Simulation summary

compound	space group	functional	V/N [A^3/atom]	measured
Fe2MoO6	P42/mnm	r²SCAN+U	10.7	-
Al$_{6}$Au$_{5}$NaSm	I4mm, No. 107	r²SCAN	19.6	-
MgAl2TeSe3	P1	r²SCAN+rVV10	26.9	-
Au$_{2}$MoO$_{6}$Ru	P$\bar{1}$, No. 2	r²SCAN	12.9	-
In2RuO6	P321	r²SCAN	12.1	-
double perovskite CrFeLa$_{2}$O$_{6}$	P2$_{1}$/c, No. 14	r²SCAN+U	12.0	-
I$_{7}$ScTe	P$\bar{1}$, No. 2	r²SCAN+rVV10	39.9	-
ordered Ge$_{0.25}$Si$_{0.75}$O$_{2}$	P3$_{2}$21, No. 154	r²SCAN	12.8	-
BLiO$_{8}$Si$_{3}$	P1, No. 1	r²SCAN	11.3	-
HHfMnSi	P4/nmm, No. 129	r²SCAN	11.8	-
NScZr	P6$_{3}$mc, No. 186	r²SCAN	15.6	-
FeBr$_{2}$ (iron(II) bromide)	Pbcn, No. 60	r²SCAN+U+rVV10	24.5	FeBr2 (P-3m1): volume 25.63 Å³/atom (293 K, diffraction)
C$_{2}$O$_{6}$Ti	P$\bar{1}$, No. 2	r²SCAN+rVV10	13.7	-
Mo$_{3}$OsReTa$_{3}$	Ia$\bar{3}$, No. 206	r²SCAN	16.3	-
C14 Co$_{3}$Mo$_{2}$Si	-	r²SCAN	11.9	-
Y$_{2}$Zr$_{2}$O$_{7}$ (yttrium zirconate)	Cm, No. 8	r²SCAN	13.0	-
BiLaO$_{5}$Ru	P$\bar{1}$, No. 2	r²SCAN+rVV10	13.6	-
Co3NiSn2	P-3m1	r²SCAN	13.9	-
Co$_{2}$GeTe$_{5}$	Pbam, No. 55	r²SCAN+rVV10	24.5	-
cubic barium stannate	-	r²SCAN	14.1	volume 13.87 Å³/atom (diffraction)
CaMo2O4	I-4m2	HSE	12.0	-
TcO$_{2}$ (technetium dioxide)	P4$_{2}$/mnm, No. 136	r²SCAN	11.1	-
Na$_{2}$Ni$_{4}$O$_{18}$Sr$_{9}$	P321, No. 150	r²SCAN	13.1	-
F$_{4}$GeZn	Cc, No. 9	r²SCAN	12.9	-